Calculated properties

Crystal & Symmetry & Case & Theory & Calculated smallest direct gap [eV] & experimental value \\
\hline
(010)-oriented monoclinic ordered AlP$_{0.25}$As$_{0.25}$Sb$_{0.5}$ surface & Cm, monoclinic & 8.3 Å thick film & HSE & 1.832 & - \\
(100)-oriented tetragonal ScLiK$_{2}$Cl$_{6}$ surface & I4/m, tetragonal & 6.9 Å thick film & r²SCAN & 4.476 & - \\
(10$\bar{1}$0)-oriented trigonal InAg$_{2}$ScO$_{4}$ surface & P$\bar{3}$m1, trigonal & 11.2 Å thick film & HSE & 2.614 & - \\
tetragonal ordered In$_{0.4}$Ga$_{0.2}$Al$_{0.4}$Sb & I$\bar{4}$m2, tetragonal & - & GGA-PBEsol & 0.269 & - \\
(010)-oriented monoclinic BiLuO$_{4}$ surface & C2/c, monoclinic & 10.9 Å thick film & HSEsol+SOC & 2.541 & - \\
(110)-oriented orthorhombic TaLaO$_{4}$ surface & - & 3.8 Å thick film & HSE & 5.578 & - \\
(001)-oriented tetragonal SnS surface & P4/nmm, tetragonal & 11.8 Å thick film & r2SCAN-L & 1.261 & bulk SnS (alpha-SnS, orthorhombic Pnma): smallest direct gap 1.3 eV (single crystal, 300 K, spectroscopic ellipsometry) \\
(0001)-oriented rhombohedral NiMgO$_{3}$ surface & R$\bar{3}$, rhombohedral & 4.5 Å thick film & GW (G0W0@r2SCAN) & 3.784 & - \\